KNa2AsO4 (I-42m) by PBEsol → calculated largest gap near E_F 3.634 eV, calculated E_LUMO − E_HOMO 3.634 eV
trigonal selenium (P3221), neutral O interstitial (O(i)), 27-site supercell by SCAN → calculated largest gap near E_F 0.569 eV, calculated E_LUMO − E_HOMO 0.569 eV; vs lab value: undoped Se (P3121): band gap 1.79 eV
SnGe2SiO8 (C2), Sb substituting for Ge, 1 in 4 by PBE → calculated largest gap near E_F 1.615 eV, calculated E_LUMO − E_HOMO 0.180 eV
indium gallium aluminum nitride InGaAl2N4 (P-42m), Hg replacing Al (Hg(Al)), substitution level 1/8 by LDA (remark: doubtful: the moment doesn't fit the electron count, so bands are partly filled on this k-mesh) → calculated largest gap near E_F 1.288 eV, calculated E_LUMO − E_HOMO 0.000 eV
yttrium scandium aluminum nitride YScAl2N4 (P2/m), Zn replacing Al (Zn(Al)) (site 1 of 2), substitution level 1/8 by HSE06 → calculated largest gap near E_F 1.791 eV, calculated E_LUMO − E_HOMO 0.000 eV
Cd4SSe2Te (P3m1), Hg replacing Cd (Hg(Cd)) (next to 1 S and 3 Se), substitution level 1/16 by HSE06 → calculated largest gap near E_F 0.840 eV, calculated E_LUMO − E_HOMO 0.840 eV
Li3Cl2Br (P3m1), Se replacing Br (Se(Br)) (site 1 of 2), doped with 25% selenium by PBE (remark: doubtful: the moment doesn't fit the electron count, so bands are partly filled on this k-mesh) → calculated largest gap near E_F 3.066 eV, calculated E_LUMO − E_HOMO 0.000 eV
Ti2SiGeO8 (Immm) by HSEsol → calculated largest gap near E_F 2.723 eV, calculated E_LUMO − E_HOMO 2.723 eV
tricadmium silicate (P4/nmm), neutral O vacancy (V(O)) (2-fold site), 36-site supercell by revPBE+D3(BJ) → calculated largest gap near E_F 1.065 eV, calculated E_LUMO − E_HOMO 1.065 eV
magnesium zinc aluminum oxide MgZnAl4O8 (F-43m) by PBE → calculated largest gap near E_F 4.307 eV, calculated E_LUMO − E_HOMO 4.307 eV
potassium lutetium sulfide (R-3m), neutral K vacancy (V(K)), 28-site supercell by WC → calculated largest gap near E_F 2.301 eV, calculated E_LUMO − E_HOMO 0.000 eV; vs lab value: KLuS2 (R-3m): optical gap 4.03 eV (at room temperature, by photoluminescence excitation, on Eu-doped single-crystalline platelets)
ordered In0.5Al0.5Sb (R3m), Sn replacing Sb (Sn(Sb)) (next to 3 Al and 1 In), substitution level 1/14 by PBE → calculated largest gap near E_F 0.220 eV, calculated E_LUMO − E_HOMO 0.000 eV
titanium tin sulfide TiSn2S6, Hf replacing Sn (Hf(Sn)) in a sheet, substitution level 1/6 by HSE06 (remark: doubtful: the step to a band edge, which was taken from another method's bands, may not hold here) → calculated largest gap near E_F 1.613 eV, calculated E_LUMO − E_HOMO 1.613 eV
scandium gallium aluminum oxide ScGa2AlO6 (Cm), neutral O vacancy (V(O)) (next to 1 Ga and 2 Sc), 30-site supercell by r2SCAN → calculated largest gap near E_F 3.112 eV, calculated E_LUMO − E_HOMO 3.112 eV
Ge2Sb4Se3Te5, neutral Te vacancy (V(Te)) (site 1 of 5) in a sheet, 28-site supercell by PBEsol → calculated largest gap near E_F 0.260 eV, calculated E_LUMO − E_HOMO 0.260 eV
sodium lithium fluoride Na5LiF6 (P-3m1), neutral F vacancy (V(F)) (site 2 of 3), 36-site supercell by PBE → calculated largest gap near E_F 4.453 eV, calculated E_LUMO − E_HOMO 0.000 eV
coesite (silica) (C2/c), Ag replacing Si (Ag(Si)) (site 1 of 2), substitution level 1/8 by rSCAN → calculated largest gap near E_F 4.531 eV, calculated E_LUMO − E_HOMO 0.744 eV; vs lab value: undoped SiO2 (P3221): optical gap 9.65 eV (low-loss EELS onset)
diamond (carbon) by r2SCAN → calculated largest gap near E_F 4.325 eV, calculated E_LUMO − E_HOMO 4.325 eV; vs lab value: band gap 5.48 eV (diamond, 0 K)
PZT 50/50 (Pm) by HSE06 → calculated largest gap near E_F 3.620 eV, calculated E_LUMO − E_HOMO 3.620 eV
chalcopyrite BeSiAs2 (I-42d), neutral Si vacancy (V(Si)), 32-site supercell by PBEsol (remark: doubtful: the cell, or its vacuum, may be too small for this result) → calculated largest gap near E_F 0.792 eV, calculated E_LUMO − E_HOMO 0.792 eV
SnGe2N4 (P21/m) by HSE06@PBE → calculated largest gap near E_F 2.529 eV, calculated E_LUMO − E_HOMO 2.529 eV
zinc telluride, Ag replacing Zn (Ag(Zn)), substitution level 1/16 by PBEsol → calculated largest gap near E_F 1.148 eV, calculated E_LUMO − E_HOMO 0.000 eV; vs lab value: undoped ZnTe (F-43m): band gap 2.26 eV
ordered Sn0.5Si0.5O2 (Cmmm), Bi replacing Sn (Bi(Sn)), doped at 1 in 4, biaxially strained by +1% in the (001) plane (tetragonal {001}) by B3LYP → calculated largest gap near E_F 1.661 eV, calculated E_LUMO − E_HOMO 0.000 eV
Li2PdP2O7 (Imma) by PBE0@PBE (remark: doubtful) → calculated largest gap near E_F 3.454 eV